DFT results

calcite CaCO3 by PBEsol => unit-cell parameter a 4.994 angstrom, cell length c 16.881 angstrom; vs experiment: a = 4.99, c = 17.062 Å (calcite, powder, precipitated at 80 C, no additive, XRD)
Sn2P2Se6 in P21/c by rVV10 => formation energy per atom -0.24 eV/atom
spinel CuRh2S4 in Fd-3m by r²SCAN+D3 => net spin moment 0.00 μ_B/atom
InBr3 in C2/m by SCAN => unit-cell parameter a 6.790 angstrom, b-axis length 11.754 angstrom, cell length c 6.846 angstrom, interaxial angle β 108.65 deg; vs experiment: a = 6.646, b = 11.641, c = 6.633 Å (diffraction, on the paper's own axes)
211 MAX phase AlCr2C by optB86b-vdW => longitudinal wave velocity vl 8.18 km/s, vT 5.00 km/s, TD 739 K; vs experiment: longitudinal speed of sound 7550 m/s, or 7.55 km/s (211 MAX phase), transverse speed of sound 4770 m/s (211 MAX phase), Debye temperature 644 K (polycrystal, from elastic constants, ultrasonic speeds of sound)
modified-fluorite RuO2 by PBE => Ru spin moment 0.00 μB
FeLa4Sb2S10 in Pbcm by HSE06+D3 => formation energy per atom -1.73 eV/atom
rocksalt AgCl by PBE0 => calculated Eg 3.12 eV; vs experiment: band gap 3.2 eV (rock-salt, 300 K, indirect)
ZnS2 in Pa-3 by HSEsol => V/N 17.1 Å^3/atom
barite-type KClO4 by LDA => V/N 13.5 Å^3/atom; vs experiment: volume 14.80 Å³/atom (120 K, diffraction)
Bi2Ge3O9 in P6_3/m by rev-vdW-DF2 => elastic modulus C33 77.2 GPa, elastic modulus C44 26.9 GPa, elastic modulus C66 41.9 GPa
NaBO2 in R-3c by r2SCAN => calculated Eg 4.89 eV
orthorhombic PdTi martensite by PBEsol => cell length c 4.837 angstrom; vs experiment: c = 4.86 Å (powder, X-ray diffraction, on the paper's own axes)
BiCsGeS4 in P2_1/c by PBE0 => calculated Eg^dir 3.73 eV
NiPS3 in C2/m by vdW-DF-cx => formation energy per atom -0.28 eV/atom
Sn2Na3ClF6 in R-3c, at the r2SCAN geometry by B3LYP => calculated Eg 4.69 eV; vs experiment: band gap 3.88 eV (UV-vis-NIR diffuse reflectance)